Calculated properties

SrPbF4 (P4/mmm) by r2SCAN+rVV10 => bulk modulus K 79 GPa
Ba4Cu3O6(SeO3) (R3m) by r2SCAN+U => average volume per atom 15.2 Å3/atom
Na2Ta3N4 (P6_3/mmc) by DFT (r2SCAN) (remark: the magnetic order is undecided) => max. atomic moment 0.12 μ_B, saturation magnetisation μ_0M_s 0.10 T, absolute value of the spin polarization at E_F 56 %
CsK2Nb3O9 (P4mm) by DFT (r2SCAN) => average volume per atom 15.2 Å3/atom
CuFe2Mo3O12 (P-1) by r2SCAN+U => average volume per atom 16.1 Å3/atom
LaZr2RuSb (P4/nmm), (001) surface plane by DFT (r2SCAN) => E_vac − E_F 2.18 eV
Ac2Zr2O7 (Fd-3m) by hybrid DFT (HSE06) => E_f -3.61 eV per atom
Nd2O3 (neodymium oxide) (Pnma), spin-restricted by DFT (r2SCAN) (remark: 4f levels left out) => calculated band-gap energy 2.80 eV [experiment: Nd2O3 (P-3m1): optical gap 4.7 eV (at an unstated temperature, on a single crystal)]
TaWC2 (P6_3/mmc) by DFT (r2SCAN) => ρ 15.11 g cm⁻³, cohesion energy 8.03 eV per atom, total DOS at the Fermi energy 0.445 per eV per atom
Au12As (R-3), (4-3-11) surface plane, slab: large by BEEF-vdW, on RPBE's structures => HCOO adsorption energy (BEEF-vdW) -0.27 eV
LiUO3 (R3c) by DFT (r2SCAN) => max. atomic moment 0.92 μ_B, saturation magnetisation μ_0M_s 0.00 T, energy advantage of parallel spin alignment over the best alternative arrangement -7 meV per magnetic atom
Pb2La2O7 (Fd-3m), (211) surface plane by band alignment in G0W0 (on r2SCAN's bands) (remark: a learned potential puts a cut that couldn't be used 0.16 J/m² lower) => electron affinity χ of the lowest-energy surface from G_0W_0 4.00 eV
Sc2Zr2GeSi2Se (Pmmn) by DFT (r2SCAN) => E_f -1.13 eV per atom
Ag2BeO4 (P4/nmm) by hybrid DFT (HSE06) => calculated direct band gap 2.22 eV, calculated band gap including spin-orbit coupling 2.11 eV
CuSi2P3 (Imm2), neutral Cu vacancy by DFT (r2SCAN) => net magnetic moment of the vacancy supercell relative to the pristine supercell 0.00 μ_B
TiMnCo (Cmcm) by DFT (r2SCAN) => average volume per atom 13.6 Å3/atom
Cr7C5 (C2/m) by DFT (r2SCAN) => E_f 0.04 eV per atom
Rb2AlBO4 (F-43m) by DFT (r2SCAN) => E_f -2.52 eV per atom
Mg4TiGe3As8 (P-4) by DFT (r2SCAN) => ρ 4.02 g cm⁻³, E_compound − E_competing phases 85 meV/atom, cohesion energy 3.29 eV per atom
InSe (indium monoselenide) (P-3m1), H at an interstitial site by the study of a defect (r2SCAN+rVV10, against HSE06's band edges) => energy of formation of the defect with the Fermi energy at the gap centre, in the growth limit that favours it 1.74 eV
Ta2Nb2SnC2 (P6_3/mmc), spin-restricted by DFT (r2SCAN) => ρ 11.02 g cm⁻³, cohesion energy 7.27 eV per atom, total DOS at the Fermi energy 0.545 per eV per atom
K8Tl3Nb2O6F9 (I4/mmm) by hybrid DFT (HSE06) => calculated band-gap energy 2.71 eV
Rb2Mo3Tc3Sb3Se3 (P-6) by r2SCAN+rVV10 => average volume per atom 25.4 Å3/atom
MgHf3Zn2Al18 (Pmm2) by DFT (r2SCAN) => average volume per atom 16.5 Å3/atom